Computed values

AlGa2As3 (Imm2), (100)-oriented surface, 10.2 Å thin film / PBE0@PBE / calculated minimum direct energy gap: 2.574 eV
Ga2ZnS4, slab model of the (101) surface, around 9 Å in thickness, indices relative to the ordered structure's axes / HSE06@PBE / calculated minimum direct energy gap: 3.216 eV
ordered In0.5Ga0.5S (R3m), atomically thin sheet, thickness 1 layer / PBE+D2 / calculated minimum direct energy gap: 2.096 eV
PbBr2 (Cmce), atomically thin sheet, 4-layer-thick film / DFT-LDA / calculated minimum direct energy gap: 2.380 eV; vs observed: bulk PbBr2 (Pnma): band gap 4.23 eV (from exciton spectrum)
AlGa2PAs2 (P3m1), (11-20)-oriented surface, 4.0 Å thin film / DFT (PBEsol) / calculated minimum direct energy gap: 1.846 eV
LaNaO2 (I41/amd), (110)-oriented surface, 8.5 Å thin film / HSEsol / calculated minimum direct energy gap: 2.882 eV
ordered Ge0.5Si0.5O2 (Cmmm), (010)-oriented surface, 12.3 Å thin film / DFT (PBEsol) / calculated minimum direct energy gap: 2.235 eV
NiAs-type MgTe, (10-10)-oriented surface, 11.0 Å thin film / HSEsol / calculated minimum direct energy gap: 2.296 eV; vs observed: bulk MgTe (F-43m): band gap 3.5 eV (quoted in the Experimental column of Table 1)